Simulation summary

orthorhombic Pt10GaPb (Pmmm, No. 47) was studied in HISS, where its density of states within about 0.4 eV of the Fermi level equals 0.530 states/eV per atom.
cubic LiTiRhGe (F-43m, No. 216) was studied in DFT-LDA, where its formation energy equals -0.78 eV per atom.
Within PET-OMat-S (machine-learned potential), orthorhombic Ti2Sb2TeSe (Imm2, No. 44) (under an applied pressure of 1 GPa) is found to have a volume of 22.0 Å³ per atom.
Within HSE06 hybrid DFT, trigonal Ga6NP4As (P3m1, No. 156) is found to have a calculated smallest direct gap of 0.291 eV.
Within AM05, hexagonal Ni7Sb (P-6m2, No. 187) (remark: doubtful: it includes the strain energy of another functional's geometry) is found to have a formation energy of -0.05 eV per atom.
ε-Ag3Sn (biaxial ε∥ = -1%, (100) plane) was studied in r2SCAN meta-GGA, where its density of states within about 0.2 eV of the Fermi level equals 0.264 states/eV per atom, its energy relative to the unstrained cell equals 1.493 meV/atom and its mean in-plane stress, positive in tension equals -1.232 GPa.
Within MS2, rhombohedral Hf3Si3N8 (R3, No. 146) (biaxial ε∥ = +4.5%, (0001) plane) is found to have an energy relative to the unstrained cell of 33.69 meV/atom and a mean in-plane stress, positive in tension of 8.913 GPa.
monoclinic Ca2CuF8 (C2/m, No. 12) (biaxial ε∥ = +2%, (010) plane) was studied in SevenNet-l3i5 (machine-learned potential), where its energy relative to the unstrained cell equals 4.636 meV/atom and its mean in-plane stress, positive in tension equals 2.627 GPa.
monoclinic C4HN5 (P2_1/c, No. 14) (under an applied pressure of 4 GPa) was studied in r²SCAN+D3(BJ), where its lattice constant a equals 5.817 Å, its lattice constant b equals 9.725 Å, its lattice constant c equals 7.338 Å, its density equals 1.906 g/cm³, its mean distance to the nearest neighbour equals 1.194 Å and its shortest distance from C to its first shell of neighbours equals 1.152 Å. In the lab, C4HN5 (P21/c) shows a = 6.016, b = 11.217, c = 7.562 Å (single crystal, 200 K, single-crystal X-ray diffraction, on the paper's own axes).
monoclinic Sr3V2O8 (C2/m, No. 12) (in the Ca3V2O8 lattice) was studied in r2SCAN meta-GGA (remark: doubtful: two programs disagree under PBEsol), where its hole mass (harmonic mean over directions) equals 2.239 m_e.
tetragonal BaAl2SnO6 (P4/mmm, No. 123) (under an applied pressure of 8 GPa) was studied in DFT-LDA, where its volume equals 10.1 Å³ per atom.
Within HSE06 hybrid DFT, TiAlO3 (Pnma) (+3% uniaxial strain along [010]) is found to have a magnetic moment of 0.20 μB per atom.
A free-standing 2D crystal of TaS2 (uniaxially strained in-plane by -1.2%, normal to a shortest lattice vector) was studied in r2SCAN meta-GGA, where its mean distance to the nearest neighbour equals 2.462 Å, its height between the outermost atoms equals 3.108 Å, its shortest distance from Ta to its first shell of neighbours equals 2.462 Å, its longest distance from Ta to its first shell of neighbours equals 2.474 Å and its transverse strain in the plane equals 0.431 %.
tetragonal CuTlO2 (P-4m2, No. 115) was studied in r2SCAN meta-GGA, where its elastic constant C44 equals -8.65 GPa.
Within HSE06 hybrid DFT, trigonal HfNbS4 (P-3m1, No. 164) is found to have a density of states within about 0.4 eV of the Fermi level of 0.285 states/eV per atom.
trigonal SiSeO (P3_1, No. 144) was studied in r2SCAN meta-GGA, where its elastic constant C13 equals 33.24 GPa, its elastic constant C33 equals 93.79 GPa, its elastic constant C44 equals 38.81 GPa, its Poisson's ratio (Hill average) equals 0.243, its longitudinal speed of sound in a polycrystal equals 4.988 km/s and its transverse speed of sound in a polycrystal equals 2.905 km/s.
Within r2SCAN meta-GGA, NbGa (Pnma) is found to have a formation energy of -0.40 eV per atom.
tetragonal Ni2CuAl4 (I4/mmm, No. 139) was studied in PET-OMat-S (machine-learned potential), where its shear modulus (Hill average) equals 29.26 GPa, its Young's modulus (Hill average) equals 80.37 GPa, its elastic constant C11 equals 136.4 GPa, its elastic constant C12 equals 85.70 GPa, its elastic constant C13 equals 90.99 GPa and its elastic constant C33 equals 145.0 GPa.
tetragonal TiCrIr6 (P4/mmm, No. 123) was studied in DFT-LDA, where its density of states within about 0.2 eV of the Fermi level equals 0.678 states/eV per atom, its spin polarisation near the Fermi level equals 16.43 %, its shear modulus (Hill average) equals 229.9 GPa, its Young's modulus (Hill average) equals 568.9 GPa, its elastic constant C11 equals 693.3 GPa and its elastic constant C12 equals 134.7 GPa.
rhombohedral Ni2CuIn4 (R-3m, No. 166) was studied in SevenNet-0 (machine-learned potential), where its lowest optical phonon at the zone centre (negative if imaginary) equals 53.94 cm⁻¹.
Within HSE06 hybrid DFT, NaSrGeNbO6 (F-43m) is found to have a calculated smallest direct gap of 4.672 eV.
Within r2SCAN meta-GGA, trigonal CsMnBiCl6 (P312, No. 149) is found to have a volume of 35.2 Å³ per atom.
Within HISS+SOC, Ti5Zn3 (Cmmm) is found to have a calculated band gap of 0.00 eV.
Ga5AlSb4As2 (Cm) was studied in PET-OMat-S (machine-learned potential), where its volume equals 27.9 Å³ per atom.